Computed values

At the r2SCAN level, K₃Cu₃P₂ [R-3m] shows a volume of 23.1 Å³/atom. As measured, it has a volume of 23.53 Å³/atom (diffraction).
According to SCAN, SrTiIr [P4/nmm] has a formation energy of -0.65 eV/atom.
At the r2SCAN level, Y₃CuGa₂Al₃ [P-62m] shows a density of states within about 0.2 eV of the Fermi level of 0.386 states/eV per atom.
According to HSE06, thallium bismuth telluride [R3m] has a lattice constant a of 4.484 Å, a lattice constant c of 24.80 Å, a density of 7.713 g/cm³ and a mean distance to the nearest neighbour of 3.202 Å. Experimentally, TlBiTe2 (R-3m) has a density of 8.06 g/cm³.